[r²SCAN+rVV10 shifted to the HSE06 gap] C2H10N2Nd2O16S4 (P-1): long-wavelength refractive index = 1.65, optical permittivity ε_opt = 2.72, refractive index at 589 nm = 1.66, Δn (long-wavelength limit) = 0.044, refractive-index anisotropy at 589 nm = 0.046, constringence = 74
[r²SCAN shifted to the HSE06 gap] BaCu2SnS4 (P3121): long-wavelength refractive index = 2.63, optical permittivity ε_opt = 6.90, refractive index at 589 nm = 2.98, Δn (long-wavelength limit) = 0.053, refractive-index anisotropy at 589 nm = 0.003, direct absorption edge (α = 1 μm⁻¹) = 1.64 eV [experiment: BaCu2SnS4 (trigonal P31): electronic permittivity 4.8 (film, spectroscopic ellipsometry)]
[r²SCAN+rVV10 shifted to the HSE06 gap] C14H12ClNO2 (No. 2): long-wavelength refractive index = 1.84, optical permittivity ε_opt = 3.37, refractive index at 589 nm = 1.92, Δn (long-wavelength limit) = 0.450, refractive-index anisotropy at 589 nm = 0.548, constringence = 12
[r²SCAN+rVV10 shifted to the HSE06 gap] C14H16N2O2S (No. 2): long-wavelength refractive index = 1.81, optical permittivity ε_opt = 3.27, refractive index at 589 nm = 1.87, Δn (long-wavelength limit) = 0.170, refractive-index anisotropy at 589 nm = 0.227, constringence = 17
[r²SCAN+rVV10 shifted to the HSE06 gap] KSbOSe (No. 9): long-wavelength refractive index = 2.27, optical permittivity ε_opt = 5.15, refractive index at 589 nm = 2.46, Δn (long-wavelength limit) = 0.245, refractive-index anisotropy at 589 nm = 0.344, direct absorption edge (α = 1 μm⁻¹) = 2.73 eV
[r²SCAN+rVV10 shifted to the HSE06 gap] Cs(NH3)OH (No. 14): long-wavelength refractive index = 1.64, optical permittivity ε_opt = 2.69, refractive index at 589 nm = 1.66, Δn (long-wavelength limit) = 0.006, refractive-index anisotropy at 589 nm = 0.005, constringence = 54
[r²SCAN shifted to the HSE06 gap+SOC] Yb4Mg3H14 (No. 189): long-wavelength refractive index = 2.61, optical permittivity ε_opt = 6.82, refractive index at 589 nm = 3.89, Δn (long-wavelength limit) = 0.054, refractive-index anisotropy at 589 nm = 0.179, direct absorption edge (α = 1 μm⁻¹) = 2.05 eV
[r²SCAN shifted to the HSE06 gap] Na3La2US6 (C2/m): long-wavelength refractive index = 2.39, optical permittivity ε_opt = 5.73, refractive index at 589 nm = 2.04, Δn (long-wavelength limit) = 0.385, refractive-index anisotropy at 589 nm = 0.438, direct absorption edge (α = 1 μm⁻¹) = 1.26 eV
[r²SCAN+rVV10 shifted to the HSE06 gap] RbPuCl5 (No. 15): long-wavelength refractive index = 1.80, optical permittivity ε_opt = 3.25, refractive index at 589 nm = 1.86, Δn (long-wavelength limit) = 0.093, refractive-index anisotropy at 589 nm = 0.097, direct absorption edge (α = 1 μm⁻¹) = 2.65 eV
[r²SCAN+U shifted to the HSE06 gap] CuMgCoO4 (No. 74): long-wavelength refractive index = 2.36, optical permittivity ε_opt = 5.57, refractive index at 589 nm = 2.59, Δn (long-wavelength limit) = 0.081, refractive-index anisotropy at 589 nm = 0.152, direct absorption edge (α = 1 μm⁻¹) = 2.55 eV
[r²SCAN+U+rVV10 shifted to the HSE06 gap] Cs2CaMnBr6 (No. 164): long-wavelength refractive index = 1.78, optical permittivity ε_opt = 3.18, refractive index at 589 nm = 1.82, Δn (long-wavelength limit) = 0.011, refractive-index anisotropy at 589 nm = 0.012, constringence = 34
[r²SCAN+U shifted to the HSE06 gap] LaNiF5 (No. 15): long-wavelength refractive index = 1.50, optical permittivity ε_opt = 2.25, refractive index at 589 nm = 1.51, Δn (long-wavelength limit) = 0.026, refractive-index anisotropy at 589 nm = 0.028, constringence = 71
[r²SCAN+U shifted to the HSE06 gap] CsRb2V3F12 (P-1): long-wavelength refractive index = 1.49, optical permittivity ε_opt = 2.22, refractive index at 589 nm = 1.51, Δn (long-wavelength limit) = 0.046, refractive-index anisotropy at 589 nm = 0.043, constringence = 36
[r²SCAN shifted to the HSE06 gap+SOC] HgZnTe2 (No. 122): long-wavelength refractive index = 3.15, optical permittivity ε_opt = 9.90, refractive index at 589 nm = 3.59, Δn (long-wavelength limit) = 0.046, refractive-index anisotropy at 589 nm = 0.048, direct absorption edge (α = 1 μm⁻¹) = 0.80 eV
[r²SCAN+rVV10 shifted to the HSE06 gap] YInI6 (No. 5): long-wavelength refractive index = 2.20, optical permittivity ε_opt = 4.84, refractive index at 589 nm = 2.37, Δn (long-wavelength limit) = 0.051, refractive-index anisotropy at 589 nm = 0.095, direct absorption edge (α = 1 μm⁻¹) = 2.59 eV
[r²SCAN+rVV10 shifted to the HSE06 gap] Tl2Ca3F8 (No. 12): long-wavelength refractive index = 1.57, optical permittivity ε_opt = 2.47, refractive index at 589 nm = 1.59, Δn (long-wavelength limit) = 0.019, refractive-index anisotropy at 589 nm = 0.021, constringence = 39
[r²SCAN shifted to the HSE06 gap] Rb2KScH6 (No. 225): long-wavelength refractive index = 1.66, optical permittivity ε_opt = 2.75, refractive index at 589 nm = 1.70, constringence = 20, direct absorption edge (α = 1 μm⁻¹) = 4.28 eV, calculated energy difference ΔE (absorption onset minus band gap) = 0.00 eV
[r²SCAN+U shifted to the HSE06 gap] BiMnAlO5 (Pbam): long-wavelength refractive index = 2.37, optical permittivity ε_opt = 5.60, refractive index at 589 nm = 2.50, Δn (long-wavelength limit) = 0.077, refractive-index anisotropy at 589 nm = 0.105, direct absorption edge (α = 1 μm⁻¹) = 2.60 eV
[r²SCAN shifted to the HSE06 gap] TlLaW2O8 (No. 12): long-wavelength refractive index = 2.17, optical permittivity ε_opt = 4.72, refractive index at 589 nm = 2.24, Δn (long-wavelength limit) = 0.075, refractive-index anisotropy at 589 nm = 0.093, constringence = 24
[r²SCAN+rVV10 shifted to the HSE06 gap] C9H16ClNO5 (No. 2): long-wavelength refractive index = 1.67, optical permittivity ε_opt = 2.80, refractive index at 589 nm = 1.70, Δn (long-wavelength limit) = 0.168, refractive-index anisotropy at 589 nm = 0.191, constringence = 31
[r²SCAN shifted to the HSE06 gap] NaBaTiNbO6 (No. 216): long-wavelength refractive index = 2.26, optical permittivity ε_opt = 5.09, refractive index at 589 nm = 2.36, constringence = 15, direct absorption edge (α = 1 μm⁻¹) = 3.51 eV, calculated energy difference ΔE (absorption onset minus band gap) = 0.45 eV
[r²SCAN+U shifted to the HSE06 gap] Fr2TlCoF6 (Immm): long-wavelength refractive index = 1.73, optical permittivity ε_opt = 2.98, refractive index at 589 nm = 1.78, constringence = 15, direct absorption edge (α = 1 μm⁻¹) = 2.86 eV, calculated energy difference ΔE (absorption onset minus band gap) = 0.03 eV
[r²SCAN shifted to the HSE06 gap] Rb2SmTbO4 (No. 10): long-wavelength refractive index = 1.84, optical permittivity ε_opt = 3.39, refractive index at 589 nm = 1.87, Δn (long-wavelength limit) = 0.072, refractive-index anisotropy at 589 nm = 0.078, constringence = 39
[r²SCAN+U shifted to the HSE06 gap] Sr2CoSbO6 (No. 12): long-wavelength refractive index = 2.10, optical permittivity ε_opt = 4.42, refractive index at 589 nm = 2.22, Δn (long-wavelength limit) = 0.195, refractive-index anisotropy at 589 nm = 0.273, constringence = 10
[r²SCAN shifted to the HSE06 gap+SOC] Ba2Pb(AsO4)2 (No. 166): long-wavelength refractive index = 1.92, optical permittivity ε_opt = 3.69, refractive index at 589 nm = 1.96, Δn (long-wavelength limit) = 0.033, refractive-index anisotropy at 589 nm = 0.034, constringence = 34
[r²SCAN shifted to the HSE06 gap] K2UO2S2 (No. 12): long-wavelength refractive index = 2.07, optical permittivity ε_opt = 4.27, refractive index at 589 nm = 2.24, Δn (long-wavelength limit) = 0.349, refractive-index anisotropy at 589 nm = 0.580, direct absorption edge (α = 1 μm⁻¹) = 2.71 eV
[r²SCAN shifted to the HSE06 gap] Na2GdTbO4 (No. 119): long-wavelength refractive index = 1.85, optical permittivity ε_opt = 3.43, refractive index at 589 nm = 1.88, Δn (long-wavelength limit) = 0.033, refractive-index anisotropy at 589 nm = 0.034, constringence = 39
[r²SCAN shifted to the HSE06 gap] KGdF4 (No. 62): long-wavelength refractive index = 1.49, optical permittivity ε_opt = 2.23, refractive index at 589 nm = 1.50, Δn (long-wavelength limit) = 0.009, refractive-index anisotropy at 589 nm = 0.009, constringence = 120
[r²SCAN shifted to the HSE06 gap+SOC] BaIr4In2Sn4 (No. 121): long-wavelength refractive index = 4.79, optical permittivity ε_opt = 23.0, refractive index at 589 nm = 4.89, Δn (long-wavelength limit) = 0.265, refractive-index anisotropy at 589 nm = 0.438, direct absorption edge (α = 1 μm⁻¹) = 0.44 eV
[r²SCAN shifted to the HSE06 gap+SOC] Pb2CdO2ICl (Cm): long-wavelength refractive index = 2.30, optical permittivity ε_opt = 5.30, refractive index at 589 nm = 2.44, Δn (long-wavelength limit) = 0.123, refractive-index anisotropy at 589 nm = 0.169, constringence = 12
[r²SCAN+rVV10 shifted to the HSE06 gap] C10H8Cl2MnN2 (No. 50): long-wavelength refractive index = 1.81, optical permittivity ε_opt = 3.28, refractive index at 589 nm = 1.86, Δn (long-wavelength limit) = 0.326, refractive-index anisotropy at 589 nm = 0.367, constringence = 25
[r²SCAN+rVV10 shifted to the HSE06 gap] Sc2I2Cl (No. 12): long-wavelength refractive index = 2.69, optical permittivity ε_opt = 7.23, refractive index at 589 nm = 2.04, Δn (long-wavelength limit) = 0.237, refractive-index anisotropy at 589 nm = 0.497, direct absorption edge (α = 1 μm⁻¹) = 1.37 eV